Computed values

According to LDA, cubic B₄P₃N (space group P4̄3m) (remark: without LO-TO splitting) has a maximum zone-center phonon frequency (no LO-TO splitting) of 886 cm^-1.
According to LDA, trigonal Te (space group P3121) (+2% biaxial strain in the (0001) plane) (remark: doubtful: the gap is so narrow that the bands may be crossed or inverted) has a theoretical band-gap energy of 0.09 eV. When unstrained Te (P3121) is measured, the band gap is 0.35 eV (300 K).
According to HSE06, MgZn2O3 (space group I-4m2) (+1.2% biaxial strain in the (001) plane) has a theoretical band-gap energy of 3.15 eV. In experiments on MgZn2O3 (alloy, P63mc), the band gap is 3.99 eV (film, optical transmission).
According to PBEsol, monoclinic In₂Ga₃Al₃N₈ (space group Pm) (biaxially strained by -2% in the (001) plane) has a volume of 11.6 Å³ per atom.
According to PBEsol, orthorhombic Zr₂GeSiO₈ (space group Cmmm) has a formation enthalpy of -2.77 eV atom⁻¹.
At the PBE+U level, hexagonal LiMnF₃ (space group P6₃22) (remark: not the ground state) shows a magnetic moment per atom of 1.00 μB per atom.
According to PBE, rhombohedral Ti₄C₃N (space group R3̄m) (-2.25% equibiaxial strain in (0001), other strain components zero) has a D(E) averaged from about 0.2 eV below to about 0.2 eV above EF of 0.218 states/eV per atom, an elastic strain energy of 21.74 meV atom⁻¹ and a direction-averaged in-plane stress σip (positive for tension) of -15.92 GPa.
At the PBE+D3(BJ) level, monoclinic ScAgI₄ (space group P2/m) shows a unit-cell edge length a of 6.714 Å, a lattice parameter b of 4.142 Å, a c-axis lattice parameter of 7.346 Å, a crystallographic density Dx of 5.370 g cm⁻³, a mean nearest-neighbour (NN) spacing of 2.900 Å and a conventional unit cell angle β of 91.04 °.
At the MEAM (force field) level, β-Zr (space group Im-3m) shows a structural energy difference relative to the P6/mmm form of -156.8 meV atom⁻¹.
At the PBE level, monoclinic Ga₃AlP₂As₂ (space group Cm) shows a formation enthalpy of -0.42 eV atom⁻¹.
At the revTPSS level, orthorhombic GaScInN₃ (space group Imm2) shows a theoretical band-gap energy of 1.21 eV.
At the PBE level, B2 CoGa (space group Pm-3m) (-0.8% uniaxial strain along [111]) shows a D(E) averaged from about 0.2 eV below to about 0.2 eV above EF of 0.621 states/eV per atom, an average vF of 2.527 10⁵ m/s, an elastic strain energy of 0.727 meV atom⁻¹ and an axial stress under uniaxial loading (tensile positive) of -2.249 GPa.
At the LDA level, SrCaZrTiO6 (space group I-4) (-1% uniaxial strain along [100]) shows a volume of 11.9 Å³ per atom.
At the PBE level, trigonal K₄SbVO₆ (space group P3) shows a softest optical mode frequency at q = 0 (negative if unstable) of -113.7 cm^-1.
At the SCAN level, SrZrO3 (space group Pm-3m) (on the lattice of SrTiO3) shows a theoretical band-gap energy of 4.26 eV.
At the r²SCAN+D3(BJ) level, orthorhombic BeBrCl (space group Ima2) (under uniaxial strain of -1% in the [001] direction) shows an elastic strain energy of 0.128 meV atom⁻¹ and an axial stress under uniaxial loading (tensile positive) of -0.106 GPa.
At the PBE level, tetragonal VMoCo₂Si₂ (space group P4̄m2) (P = 1.5 GPa) shows a theoretical band-gap energy of 0.00 eV.
At the PBEsol level, CdZnSe2 (space group P3m1) (+1% biaxial strain in the (0001) plane) shows a softest optical mode frequency at q = 0 (negative if unstable) of 40.18 cm^-1.
According to PBE, hexagonal ScMn₆Sn₄Ge₂ (space group P6/mmm) has a magnetic moment per atom of 0.93 μB per atom.
At the LDA level, zincblende magnesium telluride shows a theoretical band-gap energy of 2.10 eV. In the lab, it shows a band gap of 3.6 eV.
At the PW91 level, a two-dimensional crystal of germanium monophosphide (strained -1.2% along both in-plane axes) shows an electron effective mass m* of 0.28 m_e.
According to PBEsol, zinc-blende hafnium(IV) carbide (space group F4̄3m) has a modulus of rigidity (Hill average) of 21.72 GPa, a Hill Young's modulus EH of 62.43 GPa, an elastic stiffness constant C11 of 171.7 GPa, an elastic stiffness constant C12 of 163.4 GPa and an elastic stiffness constant C44 of 54.09 GPa. In experiments on HfC (Fm-3m), the shear modulus is 186 GPa (average shear modulus) and the Young's modulus is 464 GPa.
At the optB88-vdW level, monoclinic SnGe₃S₄ (space group Pm) shows a volume of 23.2 Å³ per atom.
According to PBE+D3(BJ), trigonal TiPt₃S₆Se₂ (space group P3m1) has a formation enthalpy of -0.65 eV atom⁻¹.